DFT results

HfZrCN [P3m1] by SevenNet-l3i5 (machine-learned potential) => volume 12.6 Å^3/atom
body-centered cubic Li, -4.5% (001) biaxial strain by WC => ρλ figure of merit for basal-plane transport 9.359 10⁻¹⁶ Ω m², ρ × λ parallel to the c axis 9.412 10⁻¹⁶ Ω m², total energy per atom referenced to zero strain -0.454 meV per atom, mean in-plane normal stress in the tension-positive convention 0.139 GPa
hexagonal SeZn [No. 194] by rSCAN => E − EZB 346.5 meV per atom
tetragonal C₃NbTaW [No. 107] by PET-OMAD-S (machine-learned potential) => lowest zone-center optical phonon frequency (negative if imaginary) 77.29 cm-1
hexagonal Al₂RhTi [No. 187] by r2SCAN => θD from the mean sound velocity 498.7 K
AlBP2 [P3m1], +1% biaxial strain in the (11-20) plane by PBE => volume 16.4 Å^3/atom
LiMgN [F-43m] by HSE06 => calculated band gap 3.54 eV; vs experimental value: LiMgN (alloy, Fm-3m): band gap 3.2 eV (photoacoustic spectroscopy)
tetragonal O₄TaV [No. 119] by PBEsol (remark: doubtful) => largest atomic spin magnetic moment 1.766 Bohr magnetons
NaCuSi [P63/mmc] by PBEsol => lowest zone-center optical phonon frequency (negative if imaginary) 65.35 cm-1
tetragonal Al₃As₂GaP₂ [No. 115] by PBEsol => calculated band gap 1.38 eV
rock-salt SrS [Fm-3m], +3.6% uniaxial strain along [111], other dimensions held by PBE => calculated smallest valence-to-conduction band gap at the same k-point 2.906 eV; vs experimental value: unstrained SrS (NaCl structure, Fm-3m): smallest direct gap 4.83 eV (2 K, at X)
cubic Rb₂S, 2 GPa by PET-OMat-S (machine-learned potential) => volume 36.2 Å^3/atom; vs experimental value: Rb2S (Fm-3m) at ambient pressure: volume 37.31 Å³/atom (diffraction)
InP by WC => mh* (harmonic average over directions) 0.110 m_e; vs experimental value: hole mass 0.56 m_e (300 K)
tetragonal Al₂InN₄Sc [No. 99] by MACE-MPA-0+D3(BJ) (machine-learned potential) => volume 10.4 Å^3/atom
zinc-blende BP [F-43m], -0.75% biaxial strain in the (110) plane by PET-OMAD-S (machine-learned potential) => total energy per atom referenced to zero strain 1.581 meV per atom, mean in-plane normal stress in the tension-positive convention -2.976 GPa
Ru, 1.5 GPa by PET-OMAD-S (machine-learned potential) => modulus of rigidity (Hill average) 194.8 GPa, E_Hill 488.7 GPa, elastic stiffness c11 592.5 GPa, elastic stiffness c12 180.0 GPa, elastic stiffness c13 199.8 GPa, elastic stiffness c33 647.7 GPa; vs experimental value: Ru (P63/mmc) at ambient pressure: shear modulus 172 GPa, Young's modulus 413.7 GPa (polycrystal, 293 K), C13 168 GPa; Ru (hcp, P63/mmc) at ambient pressure: C33 624.2 GPa (single crystal, 298 K, adiabatic); Ru (hexagonal, P63/mmc) at ambient pressure: C11 563 GPa (single crystal, 298 K), C12 187.4 GPa (single crystal, 293 K, ultrasonic)